DFT results

rhombohedral scandium(III) telluride (Sc2Te3) [R-3c] / DFT-PBEsol / volume: 29.2 Å³/atom; vs measured: Sc2Te3 (Fddd): volume = 29.41 Å³/atom (298 K, diffraction)
rhombohedral CaHgI2 [R-3m], (11-20)-plane biaxial strain: +4.5% / DFT-PBEsol / volume: 43.1 Å³/atom
trigonal IrCu3Ag2 [P-3m1] / DFT (r2SCAN) / volume: 13.9 Å³/atom
tetragonal Al4AsSb3 [I-42m] / DFT (r2SCAN) / volume: 27.7 Å³/atom
trigonal BaPtBiO6 [P312] / hybrid DFT (HSE06) / volume: 16.3 Å³/atom
orthorhombic barium gallate (BaGa2O4) [Ama2] / PBEsol+D3 / volume: 15.5 Å³/atom
orthorhombic K2TlCl3 [Immm] / hybrid DFT (HSE06) / volume: 32.8 Å³/atom
tetragonal RbSr2Ca3 [P4/mmm] / DFT (r2SCAN) / volume: 53.5 Å³/atom